Calculated properties

At the PBE level, HfN [P63/mmc] (-1% biaxial strain in the (0001) plane) (remark: doubtful) shows an average electron speed at the Fermi level of 4.865 10⁵ m/s.
According to PBEsol, AuInS2 [P3m1] (remark: doubtful) has an average electron speed at the Fermi level of 3.851 10⁵ m/s.
According to revTPSS, B2 CoAl [Pm-3m] (remark: doubtful) has an average electron speed at the Fermi level of 3.180 10⁵ m/s.
At the PW91+SOC level, As [Pm-3m] shows an average electron speed at the Fermi level of 16.27 10⁵ m/s.
According to PBEsol, CeMg [Pm-3m] (+2.4% uniaxial strain along [001]) has an average electron speed at the Fermi level of 0.917 10⁵ m/s, a ΔE vs. the undeformed cell of 0.824 meV per atom and a uniaxial stress (tension positive) of 0.361 GPa.
At the LDA level, ordered W0.5Mo0.5N [P3m1] (-1.5% biaxial strain in the (10-10) plane) (remark: doubtful: the k-mesh, or the interpolation on it, may be too coarse) shows an average electron speed at the Fermi level of 3.612 10⁵ m/s.
According to PBE, L12 Ni3Si (on the lattice of PtNi3) has an average electron speed at the Fermi level of 1.549 10⁵ m/s and a maximum local spin moment of 0.000 μ_B.
At the PBEsol level, ordered Si0.5Sn0.5 [P-3m1] (remark: doubtful) shows an average electron speed at the Fermi level of 4.411 10⁵ m/s.
At the MS2 level, CdMg2Tl [F-43m] (remark: doubtful) shows an average electron speed at the Fermi level of 11.98 10⁵ m/s.
According to LDA, Co2FeSi [Fm-3m] has an average electron speed at the Fermi level of 2.195 10⁵ m/s and a maximum local spin moment of 2.503 μ_B. In experiments on Co2FeSi (Fm-3m), the ordered moment is 2.6 μB (L2_1 full Heusler, for Fe, 300 K, XMCD at L2).
According to PBEsol+D4, AuTlTe2 [I-4m2] (-2.25% biaxial strain in the (001) plane) has an average electron speed at the Fermi level of 6.878 10⁵ m/s, a ΔE vs. the undeformed cell of 4.023 meV per atom and an average in-plane stress (σxx + σyy)/2 (tensile > 0) of -0.861 GPa.
According to MS2, Co2BeGa [Fm-3m] has an average electron speed at the Fermi level of 6.349 10⁵ m/s.
According to r²SCAN, alpha-Hf (remark: doubtful) has an average electron speed at the Fermi level of 4.286 10⁵ m/s.
At the PBEsol level, Bi2MnNi [P-3m1] (remark: doubtful) shows an average electron speed at the Fermi level of 4.795 10⁵ m/s.
At the PBE+D3(BJ) level, GeN2Zn [P-6m2] (at 6 GPa) shows an average electron speed at the Fermi level of 3.660 10⁵ m/s.
At the LDA level, AsNbPTa [Imm2] (at 5 GPa) (remark: doubtful) shows an average electron speed at the Fermi level of 3.325 10⁵ m/s.
At the PBEsol level, cubic NZr (remark: doubtful) shows an average electron speed at the Fermi level of 10.30 10⁵ m/s.
At the WC level, full-Heusler Co2FeGe shows an average electron speed at the Fermi level of 2.583 10⁵ m/s and a maximum local spin moment of 2.774 μ_B.
According to r²SCAN, WCrN2 [P3m1] (on the lattice of WMoN2) (remark: doubtful) has an average electron speed at the Fermi level of 3.914 10⁵ m/s.
At the PBEsol level, FePt2Au [P4/mmm] (on the lattice of FePt2Ni) shows an average electron speed at the Fermi level of 3.365 10⁵ m/s, a spin polarization P close to the Fermi level of -59.76 % and a maximum local spin moment of 2.960 μ_B.
According to LDA, Si2W [Fm-3m] (remark: doubtful) has an average electron speed at the Fermi level of 4.928 10⁵ m/s.
At the WC level, CdSiSb2 [P4/mmm] (on the lattice of ZnSiSb2) (remark: doubtful) shows an average electron speed at the Fermi level of 9.732 10⁵ m/s.
According to PBE, zinc-blende MnN [F-43m] (+1% biaxial strain in the (110) plane) has an average electron speed at the Fermi level of 1.351 10⁵ m/s and an average in-plane stress (σxx + σyy)/2 (tensile > 0) of 1.312 GPa.
At the LDA level, NNb [Fm-3m] shows an average electron speed at the Fermi level of 9.019 10⁵ m/s.